Experiment gives NiTiSi (Pnma) a volume of 13.19 Å³/atom (diffraction). DFT-PBEsol gives half-Heusler NiTiSi a volume of 14 Å^3/atom.

When SiO2 (P3121) is measured, the thermal conductivity is 12 W/(m K) (quartz, along c, 323 K). DFT-PBEsol gives α-quartz silica [P3121] (remark: doubtful) a lattice thermal conductivity κ_L along c at 300 K of 7.356 W/(m·K).

DFT-PBEsol predicts that TaVO4 [I-4m2] has a density of 6.784 g/cm^3, an average nearest-neighbour interatomic distance of 1.975 Å, an a of 3.873 Å, a cell parameter along the c axis of 9.657 Å and an avg. NN distance at the V site (4 neighbors) of 1.981 Å.

Measurements on K2SiF6 (K2PtCl6 type, Fm-3m) at ambient pressure find a = 8.17 Å. Measurements on K2SiF6 (cubic, Fm-3m) at ambient pressure find a density of 2.66 g/cm³. DFT-PBEsol predicts that cubic K2SiF6 [Fm-3m] (at 12 GPa) has an a of 7.400 Å, a density of 3.611 g/cm^3, an average nearest-neighbour interatomic distance of 1.897 Å, a shortest K nearest-neighbour distance of 2.621 Å, a longest K–X distance (X = first-shell neighbor) of 2.621 Å and a volumetric change of -22.96 %.

DFT (LDA) predicts that AlB2-type yttrium diboride [P6/mmm] (+2% uniaxial strain along [11-20]) has a DOS within ~0.2 eV of E_F of 0.332 states/eV per atom, a mean Fermi velocity ⟨v_F⟩ of 5.885 10⁵ m/s, a strain-induced change in total energy of 5.196 meV per atom and an applied uniaxial stress (σ > 0 for tension) of 7.051 GPa.

DFT (LDA) gives delafossite CuInO2 [R-3m] (at 3 GPa) a calculated band-gap energy of 0.5 eV.

PET-OMAD-S (machine-learned potential) gives Pb4Te3Se [Pm-3m] a K_0 of 45 GPa.

PET-OMAD-S (machine-learned potential) predicts that niningerite (magnesium sulfide) (at 10 GPa) has a Voigt–Reuss–Hill shear modulus of 72.94 GPa, a Young's modulus (Voigt–Reuss–Hill average) of 176.3 GPa, a stiffness matrix element C11 of 226.2 GPa, a stiffness matrix element C12 of 38.02 GPa, a stiffness matrix element C44 of 61.46 GPa and a Hill-averaged Poisson ratio of 0.208.